Calculated properties

crystal & space group & system & method & remark & result & experiment \\
\hline
Y2Sb & Pnma & - & r2SCAN & - & calculated E_g 0.00 eV & - \\
Ga₇PAs₄Sb₂ & C2 & As_Sb⁰ center (site 2 of 2), 28-atom simulation cell & HSE06 & - & calculated widest DOS gap near the Fermi level E_F 0.908 eV; calculated occupied-unoccupied gap 0.908 eV & - \\
Mg₂C₃(0 1 0) slab & C2/m & thickness t = 7.0 Å & PBEsol & - & E_surf 0.78 J/m2 & - \\
KScS2 & R-3m & N substituting for S, 12.5% N & r2SCAN+D3(BJ) & - & calculated widest DOS gap near the Fermi level E_F 2.177 eV; calculated occupied-unoccupied gap 0.000 eV & - \\
MgCdZnSe₃ & P3m1 & As_Se center (next to 1 Cd and 3 Mg), 1 out of 12 & HSE12s & - & calculated widest DOS gap near the Fermi level E_F 1.658 eV; calculated occupied-unoccupied gap 0.000 eV; net spin magnetisation per cell 1 Bohr magnetons; maximum spin magnetic moment on a single atom 0.340 Bohr magnetons & - \\
Ba₅Cr₅O₁₄ & P3̄m1 & - & PBEsol & not the ground state & modulus of rigidity (Hill average) 48.49 GPa; Hill-averaged Young's modulus 127.0 GPa; single-crystal elastic constant C11 175.0 GPa; single-crystal elastic constant C12 77.74 GPa & - \\
MgCdSSe(0 1 0) slab & Pm & thickness t = 6.2 Å & HSE06 & - & E_surf 0.47 J/m2 & - \\
ScGeTe & - & (100) film, film thickness ~10 Å, plane indexed on the ordered lattice & SCAN+rVV10 & doubtful & N(E) within ~0.2 eV of E_F 0.473 states/eV per atom & - \\
Ca₂Pd₂Ge(1 0 0) slab & C2/c & thickness t = 9.4 Å & HSE06 & doubtful: it includes the strain energy of another functional's geometry & E_surf 0.85 J/m2 & - \\
Ga₂PAs & Pm & Se_P center (site 2 of 4), with 12.5% selenium & LDA & - & calculated widest DOS gap near the Fermi level E_F 0.503 eV; calculated occupied-unoccupied gap 0.000 eV & undoped Ga2PAs (alloy, F-43m): band gap = 2.0 eV (300 K) \\
YRuGa & P6̄m2 & V_Ga⁰ center, 36-atom simulation cell & PBEsol & - & N(E) within ~0.4 eV of E_F 0.634 states/eV per atom & - \\
Ga₂B₃N₅ & Cm & Sn_Ga center (site 1 of 2), 1 out of 6 & PBEsol & - & calculated widest DOS gap near the Fermi level E_F 2.161 eV; calculated occupied-unoccupied gap 0.000 eV & - \\
VW₈(1 0 0) slab & I4/mmm & thickness t = 14.1 Å & PBEsol & - & E_surf 4.32 J/m2 & - \\
Mo2Co3RhCu2 & C222 & - & PBEsol & doubtful: it relaxed to a cell whose proportions differ from the given one's by over 8% & B_0 264 GPa & - \\
SrCaZnAs₂ & Cmc2₁ & Sb_As center (6-fold site), 1 out of 12 & HSE06 & - & calculated widest DOS gap near the Fermi level E_F 1.316 eV; calculated occupied-unoccupied gap 1.316 eV & - \\
NaAgAl2Se4 & I-4 & - & PBEsol & - & m_h* (harmonic average over directions) 1.416 m0; modulus of rigidity (Hill average) 12.32 GPa; Hill-averaged Young's modulus 33.97 GPa; highest phonon frequency at q = 0 for the cell used in the calculation 363.2 cm-1; Poisson's ratio from the Hill-averaged bulk and shear moduli 0.379; longitudinal sound velocity v_l (polycrystalline) 3.905 km/s & - \\
HfCoSi(0 0 1) slab & Pnma & thickness t = 7.0 Å & HSE06 & doubtful: it includes the strain energy of another functional's geometry & E_surf 2.93 J/m2 & - \\
Nb₂WCo₉ & P4/mmm & W_Co⁰ center (site 1 of 4), 48-atom simulation cell & HSE06 & - & N(E) within ~0.4 eV of E_F 0.461 states/eV per atom & - \\
WVS₃Te & P3m1 & P_S center (site 5 of 6), 1 out of 18 & PBEsol & - & N(E) within ~0.4 eV of E_F 0.351 states/eV per atom; DOS spin polarization near E_F -12.59 %; net spin magnetisation per cell 2.411 Bohr magnetons; maximum spin magnetic moment on a single atom 0.881 Bohr magnetons & - \\
Sc₄RhPd₂Ga(101̄0) slab & R3̄m & thickness t = 6.7 Å & r2SCAN+SOC & - & N(E) within ~0.2 eV of E_F 0.724 states/eV per atom & - \\
Pt₅AgSi & P4/mmm & - & HSE06 & - & N(E) within ~0.4 eV of E_F 0.540 states/eV per atom & - \\
Pd4Cu5 & I4/mmm & - & r2SCAN & - & E_f -0.08 eV atom⁻¹ & - \\
NiAs-type IrSn(1 1 0) slab & P6₃/mmc & thickness t = 10.4 Å & r2SCAN+rVV10 & - & WF 4.53 eV & - \\
Ta₂RuN₃(101̄0) slab & P6̄2m & thickness t = 8.9 Å & r2SCAN+SOC & - & N(E) within ~0.2 eV of E_F 0.590 states/eV per atom & - \\
Pd5ZnSe & P4/mmm & Co substituting for Pd (12-fold site), 1 in 20 & PBEsol & - & N(E) within ~0.4 eV of E_F 0.479 states/eV per atom; DOS spin polarization near E_F -30.97 %; net spin magnetisation per cell 1.485 Bohr magnetons; maximum spin magnetic moment on a single atom 1.641 Bohr magnetons & - \\
Co2FeAl & Fm-3m & - & AM05 & - & N(E) within ~0.4 eV of E_F 0.500 states/eV per atom; DOS spin polarization near E_F -13.56 %; maximum spin magnetic moment on a single atom 2.705 Bohr magnetons & CoFe0.5Al0.5 (Pm-3m): ordered moment = 2.68 μB (film, 10 nm, for Fe, 300 K, XMCD sum rules) \\
CsTiTe₂ & C2/c & Csᵢ⁰ center, 32-atom simulation cell, with respect to the elemental phases & LDA & doubtful: it includes the strain energy of another functional's geometry & defect formation energy -0.54 eV & - \\
W₃MoC₄(1 0 0) slab & Imm2 & thickness t = 4.3 Å & WC & - & WF 4.19 eV & - \\
GaAl₃N₃P & Cm & Si_Al center (site 3 of 6), 1 out of 12 & HSE06 & - & ΔE_sub 2.53 eV & - \\
Fe2PtNi & I4/mmm & - & PET-OMat-S (machine-learned potential) & - & single-crystal elastic constant C44 111.4 GPa; Poisson's ratio from the Hill-averaged bulk and shear moduli 0.286; longitudinal sound velocity v_l (polycrystalline) 4.930 km/s; polycrystalline shear wave velocity 2.697 km/s; elastic-constant Debye temperature T_D 384.8 K & - \\
U₄ReOsAl₆ & P3̄m1 & - & PBEsol+SOC & - & total magnetic moment per atom 0.56 Bohr magnetons per atom & - \\
Ge₃PO₄F₃ & P1 & Fᵢ⁰ center, 33-atom simulation cell & PBEsol & - & net spin magnetisation per cell 1 Bohr magnetons; maximum spin magnetic moment on a single atom 0.207 Bohr magnetons & - \\